Calculated properties

compound & space group & system & method & atomic volume [Å3/atom] & measured \\
\hline
Al1 Pt1 Ta1 & I4mm, no. 107 & - & HSE03 & 15.5 & - \\
Al3AsSb2 & P3m1 & - & r2SCAN & 27.3 & - \\
In2GaAsSb2 & Imm2 & - & r2SCAN & 30.7 & - \\
barium hexafluorostannate & R-3m, no. 166 & - & PET-MAD-S 1.6 (machine-learned potential) & 15.1 & - \\
CdHg4Se3Te2 & Cm & - & r2SCAN & 31.7 & - \\
O8 Pb1 Sn1 Sr1 Ti2 & Cm, no. 8 & - & r2SCAN-L & 14.2 & - \\
K3 Se1 Ta1 Te3 & R3m, no. 160 & - & r2SCAN & 38.1 & - \\
Mg2 Pd2 Sc1 & C2/m, no. 12 & - & PET-MAD-S 1.6 (machine-learned potential) & 17.6 & - \\
Mg1 Pb2 S2 Se2 Sn1 & P2/m, no. 10 & - & HSE06 & 25.4 & - \\
Ca1 Mg1 N4 Sr2 Zn2 & Amm2, no. 38 & - & PBEsol & 16.6 & - \\
Pt1 Ru1 Sc2 & P4/mmm, no. 123 & biaxial ε$_∥$ = +3%, (100) plane & SOGGA & 17.0 & - \\
silica & Cc, no. 9 & biaxial ε$_∥$ = +1.6%, (010) plane & MACE-MPA-0 (machine-learned potential) & 16.4 & unstrained SiO2 (Cc): volume 14.74 Å³/atom (diffraction) \\